{"formula": "ordered W0.75Mo0.25S2", "sg": "Pmm2, No. 25", "xc": "PBE+D3(BJ)", "remark": "doubtful", "mean electron effective mass [m_e]": 0.61}
{"formula": "Zr5Al2C3", "sg": "R-3m, No. 166", "case": "under biaxial strain of +1.6% in the (11-20) plane", "xc": "GGA-PBEsol", "density of states within about 0.2 eV of the Fermi level [states/eV per atom]": 0.312, "energy relative to the unstrained cell [meV/atom]": 7.745, "mean in-plane stress, positive in tension [GPa]": 4.676}
{"formula": "ThAu2Al2", "sg": "P4/nmm", "case": "+0.75% biaxial strain in the (110) plane", "xc": "r²SCAN", "volume [Å³/atom]": 20.3}
{"formula": "antifluorite potassium selenide", "sg": "Fm-3m, No. 225", "case": "under biaxial strain of -1.5% in the (001) plane", "xc": "r²SCAN", "remark": "doubtful", "hole mass (harmonic mean over directions) [m_e]": 2.903}
{"formula": "Hf2MoN3", "sg": "P-3m1, No. 164", "xc": "PET-OMAD-S (machine-learned potential)", "shear modulus (Hill average) [GPa]": 90.56, "Young's modulus (Hill average) [GPa]": 244.6, "elastic constant C11 [GPa]": 382.6, "elastic constant C12 [GPa]": 258.2, "elastic constant C13 [GPa]": 185.9, "elastic constant C33 [GPa]": 424.6}
{"formula": "GaAlPAs", "sg": "P3m1, No. 156", "case": "under biaxial strain of -1% in the (0001) plane", "xc": "GGA-PBEsol", "remark": "doubtful", "static dielectric constant": 12.3}
{"formula": "Ga2AlN3", "sg": "P3m1, No. 156", "expt.": "Ga2AlN3 (alloy, P63mc): band gap = 4.09 eV (film, photoluminescence peak)", "xc": "GW (G0W0 from PBE)", "calculated band gap [eV]": 3.63}
{"formula": "beta-quartz silica", "expt.": "volume = 13.23 Å³/atom (diffraction)", "xc": "Vashishta (force field)", "volume [Å³/atom]": 13.3}
{"formula": "La2Ni2I", "sg": "P-6m2, No. 187", "xc": "SCAN", "density of states within about 0.2 eV of the Fermi level [states/eV per atom]": 0.924}
{"formula": "ordered CdSe0.5Te0.5", "sg": "P-4m2, No. 115", "case": "-2.4% biaxial strain parallel to (001), zero out-of-plane strain", "xc": "AM05", "calculated band gap [eV]": 0.55}
{"formula": "ordered Mg0.5Hg0.5Se", "sg": "R3m, No. 160", "xc": "HSE06@PBE", "calculated smallest direct gap [eV]": 1.152}
{"formula": "HgZn3S3Te", "sg": "Cm, No. 8", "case": "+1.5% strain along [001], no Poisson relaxation", "xc": "HSE06+D3(BJ)-ATM", "calculated smallest direct gap [eV]": 0.878}
{"formula": "ScAu2", "sg": "Fd-3m, No. 227", "xc": "SevenNet-l3i5 (machine-learned potential)", "volume [Å³/atom]": 19.7}
{"formula": "NaLaZr2O6", "sg": "P4/mmm, No. 123", "xc": "MACE-MPA-0 (machine-learned potential)", "elastic constant C44 [GPa]": 46.95, "Poisson's ratio (Hill average)": 0.317, "longitudinal speed of sound in a polycrystal [km/s]": 7.130, "transverse speed of sound in a polycrystal [km/s]": 3.690, "elastic Debye temperature [K]": 505.9}
{"formula": "AuYS2", "sg": "P3m1", "xc": "PBE+D3(BJ)", "volume [Å³/atom]": 23.6}
{"formula": "cesium tellurium chloride", "sg": "Fm-3m, No. 225", "case": "fixed Rb2TeCl6 cell", "xc": "GGA-PBEsol", "mean distance to the nearest neighbour [Å]": 2.784, "mean distance from the Cs site to its 12 nearest neighbours [Å]": 3.613}